First-principles data

[MACE-MPA-0+D3(BJ) (machine-learned potential)] Zr3GeO8 (I-42m), at 1.5 GPa: volume = 11.1 Å³ per atom [measured: Zr3GeO8 (I-42m) at ambient pressure: volume = 10.91 Å³/atom (diffraction)]
[EAM (force field)] ordered TaW0.8Mo0.2 (P4/mmm): volume = 16.8 Å³ per atom
[rev-vdW-DF2] NS (P21/c): volume = 16.0 Å³ per atom
[HSE06] Sc4ZrZn5 (P4/mmm): volume = 18.8 Å³ per atom
[PBEsol] MnTiF6 (Fm-3m), -1.5% biaxial strain in the (111) plane: volume = 15.3 Å³ per atom
[PBEsol] Ga6AlN2P5 (Cm): volume = 17.2 Å³ per atom
[r²SCAN] Sn6Se5Te (P-3m1): volume = 28.0 Å³ per atom
[r²SCAN] Al8Ge (I4/mmm): volume = 16.1 Å³ per atom
[rev-vdW-DF2] W2SnS6 (P3m1): volume = 19.4 Å³ per atom
[SevenNet-0 (machine-learned potential)] TlCdCrCl6 (P312): volume = 29.5 Å³ per atom
[PBEsol] beta-Nb2C, -3% uniaxial strain along [11-20]: volume = 13.6 Å³ per atom
[TM] TaCoNi2 (Amm2), +3% biaxial strain in the (001) plane: volume = 12.2 Å³ per atom
[optB88-vdW] C5H14ClN3 (P2_1/c): volume = 8.4 Å³ per atom [measured: volume = 8.96 Å³/atom (143 K, diffraction)]
[r²SCAN] TaMnRu6 (P4/mmm) (remark: doubtful): volume = 14.1 Å³ per atom
[r²SCAN] Cu2Al5 (I4/mmm), -1.5% biaxial strain in the (100) plane: volume = 14.3 Å³ per atom
[PET-MAD-S 1.6 (machine-learned potential)] CuHg2InS4 (Cm): volume = 23.5 Å³ per atom
[PBEsol] CaPb4S5 (I4/m): volume = 25.2 Å³ per atom
[SCAN] SrTiIrGa (F-43m): volume = 17.7 Å³ per atom
[MACE-MPA-0 (machine-learned potential)] SrCa2Cu9 (R-3m): volume = 17.0 Å³ per atom
[r²SCAN] RbKH2I4 (I422), +3% uniaxial strain along [100]: volume = 36.9 Å³ per atom
[rev-vdW-DF2] S (R-3m): volume = 21.2 Å³ per atom [measured: S (Fddd): volume = 25.76 Å³/atom (298 K, diffraction)]
[PBEsol] Rb2Ag2HfTe4 (C2/m), -1% biaxial strain in the (001) plane: volume = 30.2 Å³ per atom
[r²SCAN] NaRbLa2O4 (P-6m2): volume = 18.1 Å³ per atom
[r²SCAN] SrMg2P2O8 (R-3): volume = 11.2 Å³ per atom